| crystal | symmetry | system | experimental value | functional | theoretical band gap [eV] |
|---|---|---|---|---|---|
| rock salt SnSb | Fm-3m, cubic | +0.5% uniaxial strain along [001] | unstrained SnSb (alloy, R-3m): band gap 0 eV (metallic, no gap) | WC | 0.00 |
| Cu2InGaO4 | P-3m1, trigonal | at 6 GPa | - | GGA-PBE | 0.62 |
| CaSrHf2O6 | P4/mmm | at 12 GPa | - | HSE06@PBE | 5.69 |
| CdZnSeTe | Pmm2, orthorhombic | -2% biaxial strain in the (001) plane | - | HSE06@PBE | 1.47 |
| ordered Zr0.25Ti0.75Si | Cmc21, orthorhombic | +3% biaxial strain in the (100) plane, other dimensions held | - | r²SCAN | 0.00 |
| InBN2 | R3m, rhombohedral | - | - | GW (G0W0@PBE) | 1.62 |
| Bi3Te2Se | P-3m1, trigonal | on the lattice of Bi3Te2S | - | PBE+D4 | 0.00 |
| Ni2Ge | Pnma | +1% biaxial strain in the (100) plane, other dimensions held | - | GGA-PBE | 0.00 |
| Ge13Si | R3m, rhombohedral | -1.5% biaxial strain in the (10-10) plane | - | GFN1-xTB (tight binding) | 0.00 |
| CoIrNi2Ge4 | Pm, monoclinic | - | - | GGA-PBEsol | 0.00 |
| Hg6SSe5 | R3 | on the lattice of Cd6SSe5 | - | BLYP | 0.00 |
| Cd3ZnTe2Se2 | Amm2 | -3.6% uniaxial strain along [001], other dimensions held | - | GGA-PBEsol | 0.51 |
| Ti2TaMoRu4 | P4/mmm, tetragonal | - | - | PW91 | 0.00 |
| bcc Fe | - | +1% biaxial strain in the (001) plane | unstrained Fe (Im-3m): band gap 0 eV (a metal, no gap) | r²SCAN | 0.00 |
| CdMnTe2 | P-3m1 | - | CdMnTe2 (alloy, F-43m): band gap 2.2 eV (293 K, optical absorption edge) | HSE | 0.00 |
| KMgScN2 | P-4m2, tetragonal | +0.8% uniaxial strain along [001] | - | PBE0+D3(BJ)-ATM | 3.17 |
| SrCaTi2O6 | Cmcm | -2.25% biaxial strain in the (010) plane | - | GLLB-SC | 4.41 |
| vacancy-ordered double perovskite Rb2SnCl6 | Fm-3m, cubic | - | optical gap 4.42 eV (powder, diffuse reflectance) | GGA-PBE | 2.17 |
| SnGeSi2O8 | Pm, monoclinic | -2.25% biaxial strain in the (100) plane | - | GGA-PBE | 2.58 |
| AlB4N3As2 | Cm, monoclinic | - | - | PBE0@PBE | 1.88 |
| ordered W0.625Mo0.375 | P2, monoclinic | at 16 GPa | - | AM05 | 0.00 |
| SrAl2HfO6 | R32, rhombohedral | - | - | HSE | 5.28 |
| Sr2LaNbO6 | Pmm2, orthorhombic | +1.5% biaxial strain in the (001) plane | - | TPSS | 2.64 |
| ordered Si0.5Ge0.5 | P3m1, trigonal | -3% biaxial strain in the (11-20) plane | Si0.5Ge0.5 (alloy, amorphous): optical gap 1.45 eV (film, hydrogenated a-Si,Ge:H, about 50 at.% Ge, glow discharge, Tauc plot) | GGA-PBEsol | 0.00 |
| CaFCl | F-43m, cubic | - | - | LDA (VWN) | 6.03 |
| ordered PbSe0.5Te0.5 | Pm, monoclinic | +3% biaxial strain in the (010) plane | unstrained PbSe0.5Te0.5 (alloy, Fm-3m): band gap 0.3 eV (300 K, optical gap) | GGA-PBE | 0.68 |
| AlB3P4 | Pmm2, orthorhombic | - | - | HSE | 0.60 |
| TaNbCN | P4/mmm | - | - | rSCAN | 0.00 |
| ordered W0.25Mo0.75S2 | Pmm2, orthorhombic | - | - | TPSS | 0.78 |
| ordered Ge0.25Si0.75O2 | Cmmm, orthorhombic | +3% biaxial strain in the (010) plane | - | PBEsol+D3(BJ) | 2.86 |
| YInN2 | P4/nmm, tetragonal | - | - | GW (G0W0@PBEsol) | 1.34 |
| InGaAl2P4 | R3m, rhombohedral | +1.5% uniaxial strain along [0001] | - | revPBE+D3(BJ) | 1.23 |